{"formula": "NaCuTiN2", "sg": "P-4m2", "xc": "PBEsol", "a-axis lattice constant [Å]": 3.533, "c lattice constant [Å]": 5.517, "density [g/cm3]": 3.916, "nearest-neighbor distance averaged over all atoms [Å]": 2.110}
{"formula": "VMoTe4", "sg": "P2/m", "xc": "PBEsol", "⟨d⟩ from the Mo site to its 6 NNs [Å]": 2.714}
{"formula": "PdK2C2", "sg": "P-3m1", "case": "lattice parameters set to Rb2PdC2 values", "xc": "HSE06@PBE", "theoretical band gap E_g [eV]": 2.2, "observed": "PdK2C2 (P-3m1): optical gap = 2.55 eV (at the absorption edge's inflection point, at an unstated temperature, by diffuse reflectance, on a powder)"}
{"formula": "Fe2AsO5", "sg": "Imma", "xc": "PBE", "net magnetization [μB per atom]": 0.0}
{"formula": "Ti2SC MAX phase", "xc": "MACE-MPA-0 (machine-learned potential)", "heat of formation [eV per atom]": -1.3}
{"formula": "CuAu-ordered Ga2PAs", "xc": "PBEsol", "density [g/cm3]": 4.775, "nearest-neighbor distance averaged over all atoms [Å]": 2.388, "a-axis lattice constant [Å]": 3.925, "c lattice constant [Å]": 5.539, "⟨d⟩ from the Ga site to its 4 NNs [Å]": 2.402}
{"formula": "Li2Ca", "sg": "I4/mmm", "xc": "PBEsol", "remark": "without LO-TO splitting", "top zone-centre optical mode [cm-1]": 301}
{"formula": "SnTiSr2O6", "sg": "P4/mmm", "xc": "r2SCAN+rVV10", "remark": "doubtful: it includes the strain energy of another functional's geometry", "heat of formation [eV per atom]": -3.1}
{"formula": "tetragonal zircon VBiO4", "case": "9 GPa", "xc": "PET-OMAD-S (machine-learned potential)", "atomic volume [Å^3/atom]": 13, "observed": "VBiO4 (I41/amd) at ambient pressure: volume = 14.63 Å³/atom (diffraction)"}
{"formula": "TiF2", "sg": "Fm-3m", "xc": "PET-OMat-S (machine-learned potential)", "atomic volume [Å^3/atom]": 12, "observed": "volume = 11.42 Å³/atom (diffraction)"}
{"formula": "ZnMg4S5", "sg": "C2/m", "xc": "PBE", "hole effective mass (harmonic mean over directions) [mₑ]": 0.638, "G_VRH [GPa]": 49.11, "Young's modulus E in the Hill approximation [GPa]": 121.4, "isotropic Poisson ratio (VRH)": 0.236, "speed of sound (longitudinal, polycrystalline) [km/s]": 6.829}
{"formula": "HfSnSc2O6", "sg": "R-3", "case": "3 GPa", "xc": "PBEsol", "effective mass of electrons [mₑ]": 0.88}